Calculated properties

crystal & symmetry & functional & atomic volume [Å3/atom] & experiment \\
\hline
orthorhombic Cd2MgSe3 & Imm2 & r²SCAN & 27.9 & - \\
orthorhombic CdBaO2 & Pnma & r2SCAN+rVV10 & 16.7 & volume 16.86 Å³/atom (diffraction) \\
monoclinic YCa2SbO6 & P2_1/c & r²SCAN & 13.1 & - \\
monoclinic Ag2RuSc8 & C2/m & r²SCAN & 21.5 & - \\
orthorhombic CdGeN2 & Pna2_1 & r²SCAN & 13.1 & - \\
Sr4SbAsO & I4mm & r²SCAN & 29.3 & - \\
cubic Ga3Hf3C & Fd-3m & r²SCAN & 16.1 & - \\
tetragonal AlInCu2Se4 & I-4 & r²SCAN & 23.0 & - \\
rhombohedral ordered CdSe0.25S0.75 & R3m & HSE & 26.3 & - \\
orthorhombic Pt2Mo & Immm & r2SCAN+rVV10 & 15.0 & volume 14.77 Å³/atom (diffraction) \\
monoclinic MoNa3N3 & Cc & HSE & 15.1 & - \\
hexagonal Hf3C2S & P6_3/mmc & r²SCAN & 14.1 & - \\